Calculated properties

Crystal & Space group & lab value & Theory & Result \\
\hline
In4GaN5 & Pna21 & Ga0.2In0.8N (alloy, P63mc): band gap 0.98 eV (film, 10 K, photoluminescence) & r2SCAN+rVV10 & calculated direct gap E$_g$^dir 0.37 eV \\
Ga$_4$ZnON$_4$ & R3m & - & r2SCAN & density ρ 6.03 g cm⁻³; formation energy with respect to competing phases 13 meV/atom; cohesive energy 4.32 eV/atom \\